Simulation summary

[r2SCANh] CaCo4O8 (C2/m, #12): largest site-resolved magnetic moment = 0.92 Bohr magnetons, saturation magnetic polarisation Js = 0.00 T, energy gain of the FM state over the most stable alternative spin configuration = -26 meV per magnetic atom
[r²SCAN] Ag2HgSiS4(001) (I-42m, #121) (remark: may be polar): surface energy σ = 1.06 J/m²
[r²SCAN] Nb5Mo5Si6 (Cm), (11-2) surface: surface energy σ = 2.39 J/m²
[evGW0] Mg2Ge3O8 (P4332, #212): calculated Eg = 6.70 eV
[DD-RSH-CAM with spin-orbit coupling] ordered InTe0.5Se0.5 (R3m, #160): calculated Eg = 1.16 eV
[r2SCAN+rVV10] InTe3(041) (Cmcm, #63): E_vac − EF = 5.26 eV
[r2SCAN+rVV10] AgCdGaTe3 (C2221, #20): volume per atom = 31.6 Å^3/atom
[r²SCAN] ordered Hf0.9375Zr0.0625O2 (P1, #1): formation energy per atom = -3.80 eV/atom
[r²SCAN] Ca2AgIn (Pmma, #51): total magnetic moment per atom = 0.00 μB/atom
[r²SCAN] ordered AgIn0.5Ga0.5Se2 (I-42m, #121): calculated Eg = 0.26 eV; vs experimental value: AgIn0.5Ga0.5Se2 (alloy, I-42d): band gap = 1.4 eV (optical transmission edge)
[r²SCAN] YZrPd6 (P4/mmm, #123): formation energy per atom = -0.88 eV/atom
[r2SCAN+rVV10] SrIn3(10-10) (P63/mmc, #194): surface energy σ = 0.64 J/m²
[r2SCAN+rVV10, against HSE06's band edges] ordered In0.75Ga0.25Sb (P-43m, #215), interstitial chlorine atom: EC − ED = 0.12 eV, acceptor level above the VBM = 0.28 eV, deepest defect level measured from the nearest band edge = 0.12 eV
[HSE06 with spin-orbit coupling where it matters, at 300 K] AgCd2InS4 (Cm, #8): HSE06 hole DOS mass = 1.97 m_0
[r2SCAN+rVV10] As2Te2S (R-3m, #166): G = 23 GPa, E-modulus = 58 GPa
[r2SCANh] Cd2ZnSe3 (Imm2): total magnetic moment per atom = 0.00 μB/atom
[r²SCAN] ZrZn2In (P4/mmm): calculated Eg = 0.00 eV
[HSE06] SrCaTi2O6 (Pmc21): calculated Eg = 3.88 eV
[r²SCAN] Ti8GeSi7 (P-1): average vacancy-set energy = 2.03 eV
[r²SCAN] BaWO4 (P21/c): energy of the self-trapped hole level above the valence band maximum = 2.18 eV, EST (hole) = 0.723 eV
[r2SCAN+rVV10] wurtzite MgTe(21-30) (P63mc, #186): surface energy σ = 0.44 J/m²
[r²SCAN] LuHfN2 (R-3m, #166), neutral nitrogen vacancy defect: change in net magnetic moment per vacancy = 0.00 Bohr magnetons
[r²SCAN] PrAu2Si2 (I4/mmm, #139): formation energy per atom = -0.66 eV/atom
[r2SCAN with spin-orbit coupling, ΔSCF scaled to measurement] LaGaTeO6 (P-31c, #163): Bi³⁺ ¹S_0 → ³P_1 absorption energy = 3.982 eV